| Crystal | Symmetry | Case | Functional | Remark | Result | observed |
|---|---|---|---|---|---|---|
| Cs₂GeCl₅Br | I4mm | +1.6% strain applied along the [110] axis | hybrid DFT (HSE06) | - | calculated direct gap Eg,dir 3.211 eV | - |
| SrTiSi₂O₇ | Cmcm | +0.75% strain applied along the [001] axis | evGW0@r²SCAN | - | calculated direct gap Eg,dir 7.680 eV | - |
| Cs2KAlCl6 | Fm-3m | - | DFT (LDA) | - | calculated direct gap Eg,dir 4.800 eV | - |
| Ag₂LuGaSe₂Te₂ | C2 | - | B3PW91 | - | calculated direct gap Eg,dir 2.309 eV | - |
| Y2S3 | R-3c | - | GAM | - | calculated direct gap Eg,dir 2.817 eV | Y2S3 (monoclinic, P21/m): band gap = 2.58 eV |
| SnSi₂ | I4₁/amd | (001)-plane biaxial strain: -0.75% | r²SCANh | - | calculated direct gap Eg,dir 0.717 eV | - |
| K₂LiIrH₆ | P3̄m1 | - | DFT (r2SCAN) | - | calculated direct gap Eg,dir 3.717 eV | - |
| Sr₂HfS₄ | I4/mmm | - | hybrid DFT (HSE06) | - | calculated direct gap Eg,dir 1.691 eV | - |
| zirconium diselenide | R3̄m | (0001) in-plane biaxial strain of +1.5%, no out-of-plane cell relaxation | HSEsol | - | calculated direct gap Eg,dir 1.839 eV | unstrained ZrSe2 (P-3m1): smallest direct gap = 1.61 eV |
| ZnHfF₆ | R3̄ | lattice parameters set to ZnTiF₆ values | TASK | - | calculated direct gap Eg,dir 8.331 eV | - |
| platinum disulfide | R3̄m | (0001)-plane biaxial strain: -2.4% | GW (G0W0 from PBE) | - | calculated direct gap Eg,dir 1.542 eV | - |
| Cs₂LiTlCl₆ | Fm3̄m | (001)-plane biaxial strain: +1.5% | DFT (LDA) | - | calculated direct gap Eg,dir 1.425 eV | - |
| GeO2 | Pna21 | - | HISS | - | calculated direct gap Eg,dir 7.078 eV | GeO2 (rutile, P42/mnm): optical gap = 5.35 eV (direct-allowed transition) |
| germanium carbide | P6̄m2 | (0001) in-plane biaxial strain of -3%, no out-of-plane cell relaxation | GFN1-xTB (tight binding) | - | calculated direct gap Eg,dir 1.928 eV | - |
| YLu2F3Br6 | C2/m | - | HSE06+D3(BJ) | - | calculated direct gap Eg,dir 4.989 eV | - |
| β-silicon nitride | - | -2.25% strain applied along the [112̄0] axis | MS1 | - | calculated direct gap Eg,dir 5.148 eV | unstrained Si3N4 (cubic spinel, Fd-3m): band gap = 4.8 eV (powder, soft X-ray absorption and emission spectroscopy) |
| ilmenite-type calcium stannate | - | -3% strain along [112̄0], no Poisson relaxation | hybrid DFT (HSE06) | - | calculated direct gap Eg,dir 5.344 eV; strain energy per atom 9.893 meV per atom; uniaxial stress (+ tensile, − compressive) -7.989 GPa | - |
| ScAl₂N₃ | I4̄m2 | -0.75% strain applied along the [100] axis | RS-DDH | - | calculated direct gap Eg,dir 3.855 eV | - |
| B1 barium oxide | - | +0.8% strain applied along the [001] axis | PBEsol+SOC | - | calculated direct gap Eg,dir 1.786 eV | unstrained BaO (NaCl type, Fm-3m): smallest direct gap = 3.98 eV (single crystal, 2 K, direct gap at X point) |
| LiTaTe₂ | P6₃/mmc | - | SCAN0 | - | calculated direct gap Eg,dir 1.998 eV | - |
| MgIn₂SnN₄ | I4̄2m | - | HSE12s | - | calculated direct gap Eg,dir 1.533 eV; mh* (harmonic average over directions) 0.350 m₀; VRH shear modulus G 65.78 GPa; Hill Young's modulus EH 171.6 GPa; elastic constant C11 191.9 GPa; elastic constant C12 119.9 GPa | - |
| ordered In₀.₈Ga₀.₂P | Imm2 | - | DFT (r2SCAN) | - | calculated direct gap Eg,dir 1.144 eV | In0.8Ga0.2P (alloy, F-43m): band gap = 1.54 eV (single crystal, 300 K, direct, absorption) |
| TiZr₂S₃Se₃ | P3m1 | - | DFT (LDA) | doubtful: the gap is so narrow that the bands may be crossed or inverted | calculated direct gap Eg,dir 0.200 eV | - |
| BaMg₂P₂ | P3̄m1 | - | hybrid DFT (HSE06) | - | calculated direct gap Eg,dir 2.506 eV | - |
| KCaBiI₆ | P312 | - | AK13 | - | calculated direct gap Eg,dir 3.568 eV | - |
| CaCdSn₃O₈ | Cm | - | hybrid DFT (HSE06) | - | calculated direct gap Eg,dir 3.744 eV | - |
| RbAu₂AsSe₄ | I222 | at 1.5 GPa | hybrid DFT (HSE06) | - | calculated direct gap Eg,dir 1.279 eV | - |
| TiAuGa | F-43m | - | DD-PBE0 | - | calculated direct gap Eg,dir 1.085 eV | - |
| cubic magnesium peroxide | - | -3% strain applied along the [001] axis | hybrid DFT (HSE06) | - | calculated direct gap Eg,dir 6.663 eV; strain energy per atom 6.450 meV per atom; uniaxial stress (+ tensile, − compressive) -7.426 GPa | MgO2 (Pa-3): optical gap = 4.41 eV (nanostructure, UV-Vis absorption) |
| NaCuSe | P63/mmc | - | HSE12 | - | calculated direct gap Eg,dir 1.498 eV | - |
| KB₃S₅ | P1 | -1.2% strain applied along the [010] axis | r²SCAN+D3(BJ) | - | calculated direct gap Eg,dir 2.888 eV | - |
| ordered Cd₀.₇₅Hg₀.₂₅Se | R3m | - | hybrid DFT (HSE06) | - | calculated direct gap Eg,dir 0.883 eV | - |